Compound  Space group  Method  Result  measured
VSbO4  I41md  HSE06  calculated direct band gap 2.32 eV  -
K2CuVS4  Fddd  PBE  calculated direct band gap 1.47 eV  -
monoclinic USb₂O₆  C2/m  HSE06  calculated direct band gap 2.60 eV  -
orthorhombic PdLi₂O₂  Immm  HSE06  calculated direct band gap 3.73 eV  -
monoclinic H₆Si₅O₇  C2  PBE  calculated direct band gap 6.55 eV  -
monoclinic FeCuF₅  P2/m  PBE  calculated direct band gap 0.96 eV  -
orthorhombic Be₄BaAs₂Se₂  Amm2  rev-vdW-DF2  calculated direct band gap 1.45 eV  -
rhombohedral Mg₄KAsP₂  R3̄m  HSE06  calculated direct band gap 2.15 eV  -
triclinic SnCsBr₃  P1̄  HSE06  calculated direct band gap 1.81 eV  -
triclinic BiB₂O₃F₃  P1  HSE06  calculated direct band gap 6.26 eV; ρ_calc 4.77 g/cm³; formation energy with respect to competing phases -2 meV per atom  -
trigonal CaGe₂Cl₄  P3̄m1  HSEsol  calculated direct band gap 1.11 eV; ρ_calc 2.62 g/cm³; formation energy with respect to competing phases 37 meV per atom  -
InVMoO7  R3m  HSE06  calculated direct band gap 4.79 eV  -
orthorhombic Rb₂As₃  Fmmm  HSEsol  calculated direct band gap 0.87 eV; ρ_calc 3.79 g/cm³; formation energy with respect to competing phases -6 meV per atom  -
cubic K₂RbAs  Fm3̄m  HSE06  calculated direct band gap 1.33 eV  -
rhombohedral PtCoF₆  R3̄  HSE06  calculated direct band gap 3.78 eV; ρ_calc 5.86 g/cm³  density 6.09 g/cm³ (LiSbF6 type, powder)
orthorhombic HfPbO₃  Pnma  HSE06  calculated direct band gap 3.45 eV  HfPbO3 (perovskite, Pbam): band gap 3.4 eV (optical measurement)
monoclinic Mn₅Na₂Cl₁₂  C2/m  r2SCAN+U+rVV10  calculated direct band gap 4.04 eV  -
KF2  I4/mmm  HSE06  calculated direct band gap 2.70 eV  -
orthorhombic W₂CaO₇  Cmc2₁  HSE06  calculated direct band gap 3.61 eV  -
orthorhombic NiCu₂O₃  Pmmn  r2SCAN  calculated direct band gap 1.16 eV  -
monoclinic Ag₂CsF₅  C2/c  r2SCAN+rVV10  calculated direct band gap 0.64 eV  -
hexagonal CsSbF₆  P6₃/mmc  HSE06  calculated direct band gap 8.14 eV; ρ_calc 2.59 g/cm³; formation energy with respect to competing phases 9 meV per atom  -
LiInF4  I41/a  HSE06  calculated direct band gap 7.02 eV  -
rhombohedral ordered W₀.₅Mo₀.₅O₃  R3m  r2SCAN  calculated direct band gap 2.39 eV  -